Computed values

| formula | symmetry | system | theory | remark | volume [Å³/atom] | measured |
|---|---|---|---|---|---|---|
| HfMnO<sub>2</sub>S<sub>2</sub> | Cmmm | P = 16 GPa | PET-OMat-S (machine-learned potential) | - | 14.3 | - |
| iron orthoniobate (FeNbO<sub>4</sub>) | Cmmm | antiferromagnetic order between adjacent (110) planes | DFT (LDA) | - | 10.7 | FeNbO4 (P2/c): volume = 10.82 Å³/atom (diffraction) |
| Cs2SnCl6 | Fm-3m | - | DFT (LDA) | - | 27.6 | volume = 30.77 Å³/atom (diffraction) |
| GaAlO<sub>3</sub> | R-3 | under uniaxial strain of -1% in the [11-20] direction | DFT-PBE | - | 9.3 | - |
| TaNbO<sub>5</sub> | Cmcm | - | DFT-PBEsol | doubtful: this method may have relaxed the cell to another structure than the given one | 18.7 | - |
| PbSn<sub>3</sub>O<sub>8</sub> | Cmmm | - | DFT-PBE | - | 13.3 | - |
| WMoS<sub>3</sub>Se | P3m1 | (0001) plane strained biaxially by +2.4% | GFN1-xTB (tight binding) | doubtful: it relaxed to a cell whose proportions differ from the given one's by over 8% | 18.5 | - |
| ScGaAs2 | R-3m | - | PET-MAD-S 1.6 (machine-learned potential) | - | 19.8 | - |
| LiRu<sub>3</sub>Si<sub>2</sub> | P6/mmm | - | DFT-PBEsol | - | 15.4 | - |
| Hf<sub>5</sub>CN<sub>4</sub> | R-3m | (0001) plane strained biaxially by -0.8% | DFT-PBEsol | - | 11.5 | - |
| AlCu | P21/m | -2% biaxial strain in the (010) plane | PET-MAD-S 1.6 (machine-learned potential) | - | 13.2 | unstrained AlCu (C2/m): volume = 14.03 Å³/atom (diffraction) |
| Sn<sub>6</sub>SiC<sub>5</sub> | Cm | - | DFT (r2SCAN) | - | 18.6 | - |
| Sn<sub>3</sub>C<sub>2</sub>Ge | P3m1 | - | DFT-PBE | - | 20.4 | - |
| Zn4Sn2SiGeO12 | R3 | - | MACE-MPA-0 (machine-learned potential) | - | 10.5 | - |
| body-centered cubic niobium metal | - | - | AM05 | - | 17.6 | volume = 18.56 Å³/atom (diffraction) |
| CdHgI<sub>4</sub> | P-4m2 | - | r2SCAN+rVV10 | - | 40.8 | - |
| PtNi2 | Immm | -1% uniaxial strain along [100] | DFT-PBEsol | - | 12.0 | - |
| AgS | Pnma | - | DFT-PBE | - | 21.9 | - |
| FeCoPt<sub>2</sub> | R3m | - | MACE-MPA-0 (machine-learned potential) | - | 13.9 | - |
| wilkmanite (Ni3Se4) | C2/m | - | PET-OMat-S (machine-learned potential) | - | 16.8 | volume = 16.79 Å³/atom (diffraction) |
| orthorhombic iron tetraboride | - | (010) plane strained biaxially by +1.5% | DFT-PBEsol | - | 7.2 | unstrained FeB4 (Pnnm): volume = 7.28 Å³/atom (diffraction) |
| lithia (Li<sub>2</sub>O) | Pn-3m | - | DFT (LDA) | - | 11.7 | Li2O (Fm-3m): volume = 8.22 Å³/atom (diffraction) |
| PbSnO<sub>2</sub> | Cmc2<sub>1</sub> | P = 1.5 GPa | rVV10 | - | 18.1 | - |
| Ga3Al3Sb3Bi2As | Cm | at 3 GPa | DFT-PBE | - | 28.2 | - |
| WMoSe<sub>2</sub>Te<sub>2</sub> | P-6m2 | (0001) plane strained biaxially by -1.5% | PBE+D3(BJ) | - | 21.4 | - |
| Co<sub>3</sub>Ni<sub>4</sub>Cu | P2/m | - | DFT-PBE | - | 11.0 | - |
| MgCdZnTe<sub>3</sub> | P3m1 | - | SevenNet-0+D3(BJ) (machine-learned potential) | - | 31.9 | - |
| ZrTi3O8 | C222 | -1.5% biaxial strain in the (010) plane | DFT-PBE | - | 12.3 | - |
| WMoS2Se2 | P3m1 | - | PBE+D3(BJ) | - | 18.5 | - |
| In<sub>2</sub>ScLaO<sub>6</sub> | P-6m2 | - | DFT (r2SCAN) | - | 14.7 | - |
| Rh6GeSi | P4/mmm | - | DFT-PBE | - | 13.9 | - |
| heptascandium decachloride (Sc<sub>7</sub>Cl<sub>10</sub>) | C2/m | - | SevenNet-l3i5 (machine-learned potential) | - | 26.3 | volume = 23.71 Å³/atom (diffraction) |